Calculated properties

Crystal & Space group & Case & Method & Remark & Volume [Å³ per atom] & expt. \\
\hline
F4 H2 K2 Mg1 Zn1 & I4/mmm, #139 & - & r2SCAN meta-GGA & - & 13.0 & - \\
Nb1 W1 & P4$_2$/mmc, #131 & - & PET-OMat-S (machine-learned potential) & - & 17.5 & - \\
Ag1 Pd6 Pt1 & Fm$\bar{3}$m, #225 & - & WC & - & 14.9 & - \\
As1 B5 Bi2 P2 & C2, #5 & - & HSE06 hybrid DFT & - & 14.9 & - \\
Ag1 Eu1 F1 Se1 & P4/nmm, #129 & +1% uniaxial strain along [110] & PET-OMat-S (machine-learned potential) & - & 20.1 & unstrained Ag1 Eu1 F1 Se1 (P4/nmm): volume = 19.89 Å³/atom (293 K, diffraction) \\
Au7 Pd1 & Fm$\bar{3}$m, #225 & - & EAM (force field) & - & 16.7 & - \\
Ge3 O4 Sn1 & Pm, #6 & - & rVV10 & - & 17.4 & - \\
Ge1 Si7 & R3, #146 & - & PET-OMat-S (machine-learned potential) & - & 18.8 & - \\
Be1 S2 Se1 Te1 Zn3 & Amm2, #38 & - & PBEsol+U & - & 20.1 & - \\
Cu2 S2 Si1 Te2 Zn1 & C2, #5 & - & r2SCAN+D4+SOC & - & 21.6 & - \\
Ag1 Zn3 & Cmmm, #65 & - & DFT-LDA & - & 14.1 & - \\
Mn3 N1 Ni1 & P$\bar{4}$m2, #115 & - & MACE-MPA-0 (machine-learned potential) & doubtful & 10.6 & Mn3 N1 Ni1 (Pm-3m): volume = 11.74 Å³/atom (diffraction) \\
Cu1 Mg1 Ni1 Ti1 & F$\bar{4}$3m, #216 & - & r2SCAN meta-GGA & - & 13.8 & - \\
Ge1 Si5 Sn2 & P3m1, #156 & +0.8% biaxial strain in the (0001) plane & PET-OMat-S (machine-learned potential) & - & 24.7 & - \\
As1 Ca2 Cu2 Sb1 & Amm2, #38 & - & HSE06 hybrid DFT & - & 21.9 & - \\
Ga5 Ir1 Y1 & P4/mmm, #123 & - & DFT-LDA & - & 17.3 & - \\